{"formula": "NbCu4", "sg": "No. 87", "xc": "PET-OMat-S (machine-learned potential)", "elastic constant C11 [GPa]": 189.3, "elastic constant C12 [GPa]": 129.1, "elastic constant C13 [GPa]": 121.3, "elastic constant C33 [GPa]": 194.3, "elastic constant C44 [GPa]": 34.70}
{"formula": "C10H12N2", "sg": "No. 14", "case": "under 0.5 GPa pressure", "xc": "HSE06+D3(BJ)", "me* [mₑ]": 1.29}
{"formula": "CrAs2", "sg": "Pnn2", "case": "at 10 GPa", "xc": "mBJ", "net spin moment [μB per atom]": 0.00}
{"formula": "TaRh4Al5", "sg": "P4/mmm", "xc": "mTASK", "density of states within about 0.2 eV of the Fermi energy [states/eV per atom]": 0.250}
{"formula": "Cs2CaPb2Te4", "sg": "No. 12", "xc": "r²SCAN", "enthalpy of formation [eV per atom]": -1.08}
{"formula": "C14H24Ge2", "sg": "No. 12", "xc": "r²SCAN+D3(BJ)", "remark": "doubtful: the cell isn't fully relaxed", "orientationally averaged effective hole mass (harmonic average) [mₑ]": 2.666}
{"formula": "Cu2FeAlO4", "sg": "No. 164", "case": "under biaxial strain of +1% in the (10-10) plane", "xc": "PET-OMat-S (machine-learned potential)", "volume [A^3/atom]": 10.6}
{"formula": "CdPb2O2Cl2", "sg": "No. 12", "xc": "HSE", "calculated electronic band gap [eV]": 3.35}
{"formula": "Co3N", "sg": "No. 182", "case": "under biaxial strain of -0.8% in the (10-10) plane", "xc": "GGA-PBEsol", "lattice parameter c [angstrom]": 4.239, "ρ [g/cm3]": 8.656, "average distance from each atom to its closest neighbor [angstrom]": 1.840, "shortest N–neighbor distance in the first coordination shell [angstrom]": 1.838, "d_max from N to its first coordination shell [angstrom]": 1.846, "strain component in the direction normal to (10-10) [%]": 0.817, "observed": "unstrained Co3N (hexagonal close-packed): density = 7.92 g/cm³"}
{"formula": "Ge7Si6C", "sg": "R3m", "case": "at 8 GPa", "xc": "GGA-PBEsol", "density of states within about 0.4 eV of the Fermi energy [states/eV per atom]": 0.097}
{"formula": "Zr3Co3Zn2Hg", "sg": "Amm2", "case": "Amm2 order with 33% unlike pairs", "xc": "r²SCAN", "net spin moment [μB per atom]": 0.14}
{"formula": "FeSnPb", "sg": "No. 46", "case": "ferromagnetic", "xc": "BLYP", "density of states within about 0.4 eV of the Fermi energy [states/eV per atom]": 0.768, "spin polarisation near the Fermi level [%]": -33.64, "maximum local spin moment [Bohr magnetons]": 2.339}
{"formula": "Pt2SnGeSe2", "sg": "P21", "xc": "HSE", "shortest Pt–neighbor distance in the first coordination shell [angstrom]": 2.500, "d_max from Pt to its first coordination shell [angstrom]": 2.634}
{"formula": "rocksalt SrO", "xc": "MACE-MPA-0 (machine-learned potential)", "volume [A^3/atom]": 17.6, "observed": "volume = 17.19 Å³/atom (298 K, diffraction)"}
{"formula": "In2Ti2O7", "sg": "No. 12", "xc": "PBEsol+DMFT", "largest screened d-shell local moment in the paramagnetic phase [Bohr magnetons]": 0.000, "max. d-shell μ_inst [Bohr magnetons]": 1.195}
{"formula": "Ge6SnS3Se4", "sg": "Cm", "xc": "LDA", "calculated electronic band gap [eV]": 0.19}
{"formula": "NaSr2Fe2N3", "sg": "C2/c", "case": "-3% uniaxial strain along [100]", "xc": "PET-OMat-S (machine-learned potential)", "volume [A^3/atom]": 16.1}
{"formula": "Cu4Al2InBS8", "sg": "C2", "case": "+1% biaxial strain in the (001) plane, other dimensions held", "xc": "DD-r²SCANH", "calculated minimum direct band gap [eV]": 2.657}
{"formula": "Sr2IrGe", "sg": "R3m", "xc": "MACE-MPA-0 (machine-learned potential)", "lowest optical-branch frequency at the BZ center (negative for an imaginary mode) [cm^-1]": 72.49}
{"formula": "BAl3P2As2", "sg": "No. 35", "xc": "PET-MAD-S 1.6 (machine-learned potential)", "lowest optical-branch frequency at the BZ center (negative for an imaginary mode) [cm^-1]": 125.6}
{"formula": "Ag2IrBr6", "sg": "No. 148", "xc": "rVV10", "calculated electronic band gap [eV]": 0.00}
{"formula": "Sr2TeCl2", "sg": "No. 166", "xc": "DD-PBE0", "calculated minimum direct band gap [eV]": 4.667}
{"formula": "SiO2", "sg": "No. 1", "xc": "HSE06+BSE", "binding energy of the lowest zero-momentum exciton [eV]": 1.626, "BSE refractive index at 589 nm": 1.494, "observed": "SiO2 (amorphous, fused silica): refractive index = 1.484 (at 313.2 nm); SiO2 (α-quartz, P3121): exciton binding energy = 0.6 eV (single crystal, approximate, absorption edge minus first exciton peak)"}
{"formula": "SrAg2Te2", "sg": "No. 139", "xc": "HISS", "calculated minimum direct band gap [eV]": 1.600, "orientationally averaged effective hole mass (harmonic average) [mₑ]": 0.426, "Hill shear modulus [GPa]": 11.87, "aggregate Young's modulus Y (VRH) [GPa]": 32.65, "energy relative to the P-3m1 phase [meV atom⁻¹]": 88.72, "Hill-averaged Poisson ratio": 0.376}